Computed values

crystal, space group, system, theory, remark, result, lab value
BeSiB2As4, No. 82, temperature: 300, Boltzmann equation in r2SCAN, -, "mean phonon thermal conductivity at room temperature calculated with the r2SCAN functional 156.6 W/(m·K); worst-direction phonon thermal conductivity k_ph at room temperature (Boltzmann transport, r2SCAN) 140.96 W/(m·K); lattice thermal conductivity anisotropy ratio κ_max/κ_min at room temperature (BTE, r2SCAN) 1.17; mean relative phonon linewidth at room temperature (BTE, r2SCAN) 0.14 %; wave-like tunneling fraction of the lattice thermal conductivity at room temperature from the Boltzmann transport equation with r2SCAN 0.04 %", -
BeGaAsTe, No. 160, temperature: 300, Boltzmann equation in r2SCAN, -, "mean phonon thermal conductivity at room temperature calculated with the r2SCAN functional 40.5 W/(m·K); worst-direction phonon thermal conductivity k_ph at room temperature (Boltzmann transport, r2SCAN) 34.84 W/(m·K); lattice thermal conductivity anisotropy ratio κ_max/κ_min at room temperature (BTE, r2SCAN) 1.24; mean relative phonon linewidth at room temperature (BTE, r2SCAN) 0.35 %; wave-like tunneling fraction of the lattice thermal conductivity at room temperature from the Boltzmann transport equation with r2SCAN 0.17 %", -
CuAu-I Ga0.5Al0.5As, -, temperature: 300, Boltzmann equation in r2SCAN, -, "mean phonon thermal conductivity at room temperature calculated with the r2SCAN functional 43.4 W/(m·K); worst-direction phonon thermal conductivity k_ph at room temperature (Boltzmann transport, r2SCAN) 38.89 W/(m·K); lattice thermal conductivity anisotropy ratio κ_max/κ_min at room temperature (BTE, r2SCAN) 1.17; mean relative phonon linewidth at room temperature (BTE, r2SCAN) 0.30 %; wave-like tunneling fraction of the lattice thermal conductivity at room temperature from the Boltzmann transport equation with r2SCAN 0.00 %", "Ga0.5Al0.5As (alloy, F-43m): thermal conductivity 11 W/(m K) (alloy)"
TiTaRu4GaGe, No. 123, temperature: 300, Boltzmann equation in r2SCAN, without scattering by electrons, "mean phonon thermal conductivity at room temperature calculated with the r2SCAN functional 17.5 W/(m·K); worst-direction phonon thermal conductivity k_ph at room temperature (Boltzmann transport, r2SCAN) 16.14 W/(m·K); lattice thermal conductivity anisotropy ratio κ_max/κ_min at room temperature (BTE, r2SCAN) 1.12", -
CsIO3, No. 160, temperature: 300, Boltzmann equation in r2SCAN, -, "mean phonon thermal conductivity at room temperature calculated with the r2SCAN functional 1.07 W/(m·K); worst-direction phonon thermal conductivity k_ph at room temperature (Boltzmann transport, r2SCAN) 0.97 W/(m·K); lattice thermal conductivity anisotropy ratio κ_max/κ_min at room temperature (BTE, r2SCAN) 1.15; mean relative phonon linewidth at room temperature (BTE, r2SCAN) 6.22 %; wave-like tunneling fraction of the lattice thermal conductivity at room temperature from the Boltzmann transport equation with r2SCAN 10.26 %", -
ZrSn7O16, P2/m, temperature: 300, Boltzmann equation in r2SCAN, -, "mean phonon thermal conductivity at room temperature calculated with the r2SCAN functional 31.4 W/(m·K); worst-direction phonon thermal conductivity k_ph at room temperature (Boltzmann transport, r2SCAN) 26.23 W/(m·K); lattice thermal conductivity anisotropy ratio κ_max/κ_min at room temperature (BTE, r2SCAN) 1.56; mean relative phonon linewidth at room temperature (BTE, r2SCAN) 0.84 %", -
Cs4GaAlBi4, No. 11, temperature: 300, Boltzmann equation in r2SCAN, -, "mean phonon thermal conductivity at room temperature calculated with the r2SCAN functional 0.27 W/(m·K); worst-direction phonon thermal conductivity k_ph at room temperature (Boltzmann transport, r2SCAN) 0.21 W/(m·K); lattice thermal conductivity anisotropy ratio κ_max/κ_min at room temperature (BTE, r2SCAN) 1.66; mean relative phonon linewidth at room temperature (BTE, r2SCAN) 3.93 %; wave-like tunneling fraction of the lattice thermal conductivity at room temperature from the Boltzmann transport equation with r2SCAN 19.27 %", -
zircon-type YAsO4, I41/amd, temperature: 300, Boltzmann equation in r2SCAN, -, "mean phonon thermal conductivity at room temperature calculated with the r2SCAN functional 13.4 W/(m·K); worst-direction phonon thermal conductivity k_ph at room temperature (Boltzmann transport, r2SCAN) 11.12 W/(m·K); lattice thermal conductivity anisotropy ratio κ_max/κ_min at room temperature (BTE, r2SCAN) 1.61; mean relative phonon linewidth at room temperature (BTE, r2SCAN) 1.22 %; wave-like tunneling fraction of the lattice thermal conductivity at room temperature from the Boltzmann transport equation with r2SCAN 3.34 %", -
ZrSnO4, No. 65, temperature: 300, Boltzmann equation in r2SCAN, -, "mean phonon thermal conductivity at room temperature calculated with the r2SCAN functional 29.6 W/(m·K); worst-direction phonon thermal conductivity k_ph at room temperature (Boltzmann transport, r2SCAN) 23.77 W/(m·K); lattice thermal conductivity anisotropy ratio κ_max/κ_min at room temperature (BTE, r2SCAN) 1.67; mean relative phonon linewidth at room temperature (BTE, r2SCAN) 1.28 %; wave-like tunneling fraction of the lattice thermal conductivity at room temperature from the Boltzmann transport equation with r2SCAN 1.18 %", -
Be7SiN6, Pmm2, temperature: 300, Boltzmann equation in r2SCAN, -, "mean phonon thermal conductivity at room temperature calculated with the r2SCAN functional 37.3 W/(m·K); worst-direction phonon thermal conductivity k_ph at room temperature (Boltzmann transport, r2SCAN) 25.98 W/(m·K); lattice thermal conductivity anisotropy ratio κ_max/κ_min at room temperature (BTE, r2SCAN) 2.00; mean relative phonon linewidth at room temperature (BTE, r2SCAN) 0.85 %; wave-like tunneling fraction of the lattice thermal conductivity at room temperature from the Boltzmann transport equation with r2SCAN 1.56 %", -
gamma-Y2Si2O7, -, temperature: 300, Boltzmann equation in r2SCAN, -, "mean phonon thermal conductivity at room temperature calculated with the r2SCAN functional 5.7 W/(m·K); worst-direction phonon thermal conductivity k_ph at room temperature (Boltzmann transport, r2SCAN) 5.34 W/(m·K); lattice thermal conductivity anisotropy ratio κ_max/κ_min at room temperature (BTE, r2SCAN) 1.16; mean relative phonon linewidth at room temperature (BTE, r2SCAN) 1.80 %; wave-like tunneling fraction of the lattice thermal conductivity at room temperature from the Boltzmann transport equation with r2SCAN 6.67 %", "Y2Si2O7 (C2/m): thermal conductivity 6.3 W/(m K) (polycrystal, 295 K, steady-state thermoreflectance)"
GdSbSiO6, No. 149, temperature: 300, Boltzmann equation in r2SCAN, without scattering by spins, "mean phonon thermal conductivity at room temperature calculated with the r2SCAN functional 10.7 W/(m·K); worst-direction phonon thermal conductivity k_ph at room temperature (Boltzmann transport, r2SCAN) 9.23 W/(m·K); lattice thermal conductivity anisotropy ratio κ_max/κ_min at room temperature (BTE, r2SCAN) 1.24", -